[r2SCAN] Sc5Co4Pd (P4/mmm) (remark: doubtful: the cells may be in different spin or electronic states, so their differences needn't come from the stated change): average volume per atom = 15.5 A^3/atom
[PBEsol] ordered Mg₀.₅Cd₀.₅SnPAs (P1), -1.5% axial strain in the [100] direction: average volume per atom = 26.2 A^3/atom
[HSE06+D3(BJ)] TiWS₃Te (P3m1): average volume per atom = 18.7 A^3/atom
[r2SCAN+SOC] ZnPtMg (Amm2): formation energy = -0.59 eV per atom
[r2SCAN] MoCrV₁₀ (C2/m): DOS within ~0.4 eV of EF = 1.338 states/eV per atom, highest zone-center phonon frequency of the computed cell = 294.5 cm-1, ΔE_mix vs. Cmmm V₅Cr and Cmmm V₅Mo = 5.773 meV/atom
[HSE12] AgZn2BO4 (I-42m): effective mass of electrons = 0.34 m0
[r2SCAN] CuK₄RbO₂S (P4/mmm) (remark: without LO-TO splitting): maximum zone-center phonon frequency (no LO-TO splitting) = 642 cm-1
[PET-OMat-S (machine-learned potential)] In₂Cu₂Co (P3m1), lattice parameters set to CoAu₂In₂ values (remark: without LO-TO splitting): maximum zone-center phonon frequency (no LO-TO splitting) = 168 cm-1
[PBEsol] rock-salt LaSe (Fm-3m): Poisson's ratio (Voigt–Reuss–Hill average) = 0.303, longitudinal wave speed cL in a polycrystal = 4.346 km s⁻¹, aggregate shear-wave velocity VS = 2.309 km s⁻¹, Debye temperature ΘD from the average sound velocity = 255.3 K; vs measured: Debye temperature = 231 K (calorimetric, low-temperature specific heat)
[LDA] TiTa₂C₃ (I4/mmm) (remark: doubtful: it includes the strain energy of another functional's geometry): formation energy = -0.83 eV per atom
[r2SCAN] InAgTi₆ (Pm3̄): DOS within ~0.4 eV of EF = 1.117 states/eV per atom, highest zone-center phonon frequency of the computed cell = 319.6 cm-1
[HSE06] BeGaAlSe4 (I-4), +0.8% biaxial strain in the (001) plane (remark: without LO-TO splitting): maximum zone-center phonon frequency (no LO-TO splitting) = 491 cm-1
[GLLB-SC] SrS₂ (C2/c): calculated direct band gap = 2.807 eV
[rev-vdW-DF2] Sn₂TiS₃Se₃ (P3m1), lattice parameters set to ZrSn₂S₃Se₃ values: calculated band gap = 0.36 eV
[HISS] SnZn₂AuBa (I4mm) (remark: without LO-TO splitting): maximum zone-center phonon frequency (no LO-TO splitting) = 161 cm-1
[LDA] La₄CSeS₂ (P2/m), lattice parameters set to Y₄CSeS₂ values: DOS within ~0.2 eV of EF = 0.329 states/eV per atom
[r2SCAN] ZrAuAsO₅ (C2/c): formation energy = -1.85 eV per atom
[PET-MAD-S 1.6 (machine-learned potential)] CoTiSi (P6̄2m), +1.2% axial strain in the [112̄0] direction: energy relative to the unstrained structure = 1.109 meV/atom, uniaxial tensile stress (negative in compression) = 2.409 GPa
[r2SCAN] Sn₃CuSr (I4mm): average volume per atom = 25.9 A^3/atom
[PBEsol] InRu₃Sc₄ (P4/mmm): bulk modulus B = 133 GPa
[r2SCAN] ordered AlP₀.₇₅As₀.₂₅ (R3̄m) (remark: without LO-TO splitting): maximum zone-center phonon frequency (no LO-TO splitting) = 376 cm-1
[OFR2] NaScTe2 (R-3m): average volume per atom = 28.0 A^3/atom
[PBEsol] CdNaCl₃ (Pm3̄m): shear modulus (VRH average) = 12.28 GPa, Hill-averaged Young's modulus = 33.04 GPa, elastic constant C11 = 66.39 GPa, elastic constant C12 = 20.35 GPa, elastic constant C44 = 7.84 GPa
[WC] InSc₂YN₄ (Pmmm): effective mass of electrons = 0.27 m0
[HSE06] BeO₂ (Pa3̄), +2% (001) biaxial strain: calculated direct band gap = 6.655 eV
[TM] BeTe (F-43m), +1.5% biaxial strain in the (111) plane, other dimensions held: energy relative to the unstrained structure = 4.693 meV/atom, avg. in-plane stress (+ = tension) = 2.217 GPa
[r2SCAN] Al₃Pd₂Sc (P6/mmm): ρ_calc = 5.653 g/cm³, mean nearest-neighbor separation = 2.653 Å, lattice constant a = 5.248 Å, lattice constant c = 4.172 Å, average distance from the Pd site to its 6 nearest neighbors = 2.578 Å
[HSE06] ZrGe₂ (Fddd) (remark: without LO-TO splitting): maximum zone-center phonon frequency (no LO-TO splitting) = 264 cm-1
[HSE06] Pt₂FeMg (P4/mmm), under biaxial strain of +1% in the (001) plane, other dimensions fixed: calculated band gap = 0.00 eV
[r2SCAN+D3(BJ)-ATM] BaCu2TiO3Se (P1): frequency of the lowest Γ-point optical mode (negative values denote imaginary frequencies) = 83.87 cm-1, ε∞ (isotropic average) = 5.813, long-wavelength refractive index n∞ averaged over polarisation directions = 2.411
[LAK] Cd3Hg2S3Se2 (R3m): calculated direct band gap = 0.545 eV
[rSCAN] GaRh₂V (Fm3̄m): formation energy = -0.58 eV per atom